Benchmark for iseite (Mn2Mo3O8)

Curie-Weiss temperature
- calculated, r2SCAN+U: -54 K
- measured: -132.5 K (for Mn, from the magnetic susceptibility, on a polycrystal)

Density
- calculated, r2SCAN: 5.9 g/cm³
- calculated, r2SCANh: 5.91 g/cm³
- calculated, r2SCAN+U: 5.82 g/cm³
- calculated, HSE06: 5.89 g/cm³
- measured: 5.75 g/cm³ (pycnometry)
- measured: 5.85 g/cm³ (X-ray lattice constants)

Lattice constant a
- calculated, r2SCANh: 5.765 Å
- calculated, HSE06: 5.76 Å
- calculated, rVV10: 5.868 Å
- calculated, LDA: 5.717 Å
- calculated, MS2: 5.776 Å
- calculated, r2SCAN+rVV10: 5.769 Å
- calculated, PBEsol: 5.757 Å
- calculated, PBE0: 5.761 Å
- calculated, r2SCAN0: 5.742 Å
- calculated, optB88-vdW: 5.824 Å
- calculated, BEEF-vdW: 5.85 Å
- calculated, PBE: 5.822 Å
- calculated, rev-vdW-DF2: 5.799 Å
- calculated, r2SCAN: 5.783 Å
- measured: 5.795 Å (12 K, X-ray powder diffraction)
- measured: 5.8 Å (293 K, diffraction)

Electronic dielectric constant
- calculated, r2SCAN+U and HSE06: 5.86
- calculated, HSE06: 5.86
- calculated, r2SCAN+U shifted to the HSE06 gap: 6.79
- calculated, HSE06, on the structure from r2SCAN: 5.96
- measured: 4 (single crystal, along c, oscillator fit of polarised infrared reflectivity)
- measured: 6.1 (single crystal, in the basal plane, oscillator fit of polarised infrared reflectivity)

Lattice constant c
- calculated, MS2: 10.22 Å
- calculated, r2SCAN: 10.23 Å
- calculated, vdW-DF3-opt2: 10.11 Å
- calculated, BLYP: 10.34 Å
- calculated, PBE0: 10.32 Å
- calculated, PBE: 10.26 Å
- calculated, BEEF-vdW: 10.36 Å
- calculated, AM05: 10.13 Å
- calculated, PBEsol: 10.08 Å
- calculated, LDA: 9.857 Å
- calculated, SCAN: 10.2 Å
- calculated, optB88-vdW: 10.17 Å
- calculated, HSE06: 10.32 Å
- calculated, optB86b-vdW: 10.14 Å
- measured: 10.271 Å (single crystal, 300 K, single-crystal X-ray diffraction)
- measured: 10.242 Å (single crystal, single-crystal X-ray diffraction)
- measured: 10.268 Å (diffraction)
- measured: 10.273 Å (298 K, X-ray powder diffraction)

Volume
- calculated, HSE06: 11.41 Å³/atom
- calculated, rev-vdW-DF2: 11.36 Å³/atom
- calculated, r2SCAN+U: 11.54 Å³/atom
- calculated, r2SCAN: 11.39 Å³/atom
- calculated, revTPSS: 11.39 Å³/atom
- calculated, B3LYP: 11.74 Å³/atom
- calculated, optB88-vdW: 11.49 Å³/atom
- calculated, LDA: 10.73 Å³/atom
- calculated, PBE0: 11.41 Å³/atom
- calculated, PBE: 11.58 Å³/atom
- calculated, r2SCAN0: 11.3 Å³/atom
- calculated, vdW-DF-cx: 11.23 Å³/atom
- calculated, r2SCAN+rVV10: 11.28 Å³/atom
- calculated, PBEsol: 11.13 Å³/atom
- measured: 11.48 Å³/atom (293 K, diffraction)